Q: What does r2SCAN give for V3AsN [Cmcm]?
A: The maximum local magnetic moment is 0.94 μB, the μ_0M_s is 0.00 T, the abs(P(E_F)) is 0.00 % and the min(E_non-FM) − E_FM is -17 meV per magnetic atom.

Task: estimate the r2SCAN+U result for 2H-barium cobaltite [P63/mmc] (remark: the magnetic order is undecided).
Answer: maximum local magnetic moment 0.97 μB, μ_0M_s 0.18 T and min(E_non-FM) − E_FM 0.0 meV per magnetic atom
Measurements on it find an ordered moment of 0.53 μB (hexagonal, chains of face-sharing CoO6 octahedra, for Co, neutron powder diffraction).

Q: What does r2SCAN+U+rVV10 give for BaGd2NiO5 [Immm]?
A: The maximum local magnetic moment is 6.85 μB, the μ_0M_s is 0.00 T and the min(E_non-FM) − E_FM is -23 meV per magnetic atom.

Task: estimate the r2SCAN+rVV10 result for Hg3Cd8ReTe12 [P1].
Answer: maximum local magnetic moment 2.95 μB and μ_0M_s 0.07 T

Q: What does r2SCAN give for G-phase Zr6Co7Al16?
A: The maximum local magnetic moment is 0.84 μB, the μ_0M_s is 0.20 T and the abs(P(E_F)) is 36 %.

Task: estimate the PBEsol result for Mg32MnPt16Sn15 [Fmm2] (remark: the magnetic order is undecided).
Answer: maximum local magnetic moment 3.81 μB, μ_0M_s 0.04 T and abs(P(E_F)) 6 %

Task: estimate the r2SCAN result for Sc3Te [Cmcm] (remark: the magnetic order is undecided).
Answer: maximum local magnetic moment 0.20 μB, μ_0M_s 0.12 T, abs(P(E_F)) 12 % and min(E_non-FM) − E_FM 2 meV per magnetic atom

Q: What does r2SCAN give for Y(CO3)2 [C2/c]?
A: The maximum local magnetic moment is 0.15 μB, the μ_0M_s is 0.12 T, the abs(P(E_F)) is 100 % and the min(E_non-FM) − E_FM is 36 meV per magnetic atom.

Task: estimate the r2SCAN result for Ca5Mg [P-62m].
Answer: maximum local magnetic moment 0.17 μB, μ_0M_s 0.01 T, abs(P(E_F)) 57 % and min(E_non-FM) − E_FM 61 meV per magnetic atom

Q: What does r2SCAN give for Ta4FeGa [P4/mcc]?
A: The maximum local magnetic moment is 1.68 μB, the μ_0M_s is 0.00 T, the abs(P(E_F)) is 0.00 % and the min(E_non-FM) − E_FM is -32 meV per magnetic atom.

Task: estimate the r2SCAN result for Be35TcO36 [Cm].
Answer: maximum local magnetic moment 0.48 μB, μ_0M_s 0.00 T and min(E_non-FM) − E_FM -2 meV per magnetic atom

Q: What does r2SCAN+U give for FePO4·H2O [C2/c]?
A: The maximum local magnetic moment is 3.99 μB, the μ_0M_s is 0.00 T and the min(E_non-FM) − E_FM is -22 meV per magnetic atom.

Q: What does r2SCAN+U give for GeW7Si16O48 [C2] (remark: the magnetic order is undecided)?
A: The maximum local magnetic moment is 0.92 μB, the μ_0M_s is 0.19 T and the min(E_non-FM) − E_FM is 0.0 meV per magnetic atom.

Task: estimate the r2SCAN result for Gd2SiI2 [P-3m1].
Answer: maximum local magnetic moment 7.06 μB, μ_0M_s 0.00 T and min(E_non-FM) − E_FM -14 meV per magnetic atom

Task: estimate the r2SCAN+U result for Ti15VO24 [P1] (remark: the magnetic order is undecided).
Answer: maximum local magnetic moment 2.04 μB, μ_0M_s 0.00 T and min(E_non-FM) − E_FM -5 meV per magnetic atom

Task: estimate the r2SCAN result for LiMn3O6 [I41/amd].
Answer: maximum local magnetic moment 3.14 μB, μ_0M_s 0.00 T and min(E_non-FM) − E_FM -61 meV per magnetic atom

Task: estimate the r2SCAN result for Bi7Ru16NbO48 [P-31m].
Answer: maximum local magnetic moment 1.33 μB, μ_0M_s 0.00 T and min(E_non-FM) − E_FM -65 meV per magnetic atom

Q: What does r2SCAN+U+rVV10 give for Ni5O6 [C2/m] (remark: the magnetic order is undecided)?
A: The maximum local magnetic moment is 1.66 μB, the μ_0M_s is 0.22 T and the min(E_non-FM) − E_FM is -47 meV per magnetic atom.

Q: What does r2SCAN give for yttrium monocarbide [C2/m] (remark: the magnetic order is undecided)?
A: The maximum local magnetic moment is 0.06 μB, the μ_0M_s is 0.06 T and the abs(P(E_F)) is 2 %.

Task: estimate the r2SCAN result for GdIr3B2 [P6/mmm] (remark: the magnetic order is undecided).
Answer: maximum local magnetic moment 7.19 μB, μ_0M_s 1.06 T, abs(P(E_F)) 11 % and min(E_non-FM) − E_FM 2 meV per magnetic atom

Q: What does r2SCAN give for weberite-type Gd3NbO7 [Cmcm] (remark: the magnetic order is undecided)?
A: The maximum local magnetic moment is 6.87 μB, the μ_0M_s is 0.00 T and the min(E_non-FM) − E_FM is -3 meV per magnetic atom.

Task: estimate the r2SCAN result for CoIr8 [I4/mmm].
Answer: maximum local magnetic moment 1.89 μB, μ_0M_s 0.00 T, abs(P(E_F)) 0.00 % and min(E_non-FM) − E_FM -12 meV per magnetic atom

Q: What does r2SCAN+U give for ZrV3O9 [P-1] (remark: the magnetic order is undecided)?
A: The maximum local magnetic moment is 0.66 μB, the μ_0M_s is 0.06 T and the min(E_non-FM) − E_FM is -1 meV per magnetic atom.

Task: estimate the HSE06 result for AlMo2O6 [P42/mnm].
Answer: maximum local magnetic moment 0.42 μB, μ_0M_s 0.00 T and min(E_non-FM) − E_FM -22.1 meV per magnetic atom